Simulation summary

PBE gives α-quartz GeO2 [P3221] a density of 4.023 g/cm³, a mean distance to the nearest neighbour of 1.767 Å, a lattice constant a of 5.093 Å, a lattice constant c of 5.768 Å and a mean distance from Ge to its 4 nearest neighbours of 1.770 Å. Measurements on it find a density of 4.228 g/cm³ (hexagonal, α-quartz type) and a = 4.987, c = 5.652 Å (diffraction).